Calculated properties

When a random solid solution of Al<sub>3.75</sub>Ir<sub>0.25</sub>C<sub>3</sub> in R-3m is calculated with r2SCAN, the V/N is 11.6 Å³/atom.
When a random solid solution of PdSe<sub>1−x</sub>S<sub>x</sub> (x = 0.75) in P4<sub>2</sub>/m is calculated with r2SCAN, the V/N is 18.0 Å³/atom.
We ran r2SCAN+rVV10 on C18H10FeN6Pd in Pnnm and found that its V/N is 11.8 Å³/atom.
We ran r2SCAN+rVV10 on a random solid solution of Sn<sub>x</sub>Zr<sub>1−x</sub>Se<sub>2</sub> (x = 0.121) in P-3m1 and found that its V/N is 25.8 Å³/atom.
When a random solid solution of Ta<sub>2</sub>V<sub>0.25</sub>Mg<sub>0.75</sub>O<sub>6</sub> in P4<sub>2</sub>/mnm is calculated with r2SCAN+U, the V/N is 11.4 Å³/atom.
When Pr3CBr5 in P-1, #2 is calculated with r2SCAN+rVV10, the V/N is 30.9 Å³/atom.
When ZnAl2O4 spinel in Fd-3m is calculated with r2SCAN, the V/N is 9.4 Å³/atom. When it is measured, the volume is 9.46 Å³/atom (diffraction).
We ran r2SCAN+rVV10 on Br<sub>2</sub>ClIn in C2 and found that its V/N is 29.5 Å³/atom.
When a random solid solution of In<sub>2</sub>Si<sub>0.7</sub>Ge<sub>1.3</sub>O<sub>7</sub> in C2/m is calculated with r2SCAN, the V/N is 12.6 Å³/atom.
We ran r2SCAN on a random solid solution of (Ag<sub>x</sub>Cu<sub>1−x</sub>)<sub>2</sub>CdSiS<sub>4</sub> (x = 0.625) in Pmn2<sub>1</sub> and found that its V/N is 21.0 Å³/atom.
When AuSr<sub>2</sub> in C2/m is calculated with r2SCAN+rVV10, the V/N is 37.5 Å³/atom.
When Fe<sub>2</sub>Se<sub>4</sub>V in Cm is calculated with r2SCAN+rVV10, the V/N is 21.1 Å³/atom.
When a random solid solution of In<sub>x</sub>Ca<sub>1−x</sub>Te (x = 0.5) in Fm-3m is calculated with r2SCAN+rVV10, the V/N is 31.2 Å³/atom.
When a random solid solution of Sc<sub>x</sub>In<sub>1−x</sub>NbO<sub>4</sub> (x = 0.25) in P2/c is calculated with r2SCAN, the V/N is 12.0 Å³/atom.
When Se<sub>4</sub>TeTi in C2/m is calculated with r2SCAN+rVV10, the V/N is 25.6 Å³/atom.
We ran r2SCAN+U on B<sub>2</sub>Fe<sub>2</sub>O<sub>5</sub> in P-1 and found that its V/N is 10.1 Å³/atom.